When C12H11Cl3CoN6 [P-1, triclinic] (at 3 GPa) is calculated with rVV10, the average volume per atom is 10.2 A^3/atom. Experimentally, C12H11Cl3CoN6 (P-1) at ambient pressure has a volume of 11.87 Å³/atom (100 K, diffraction).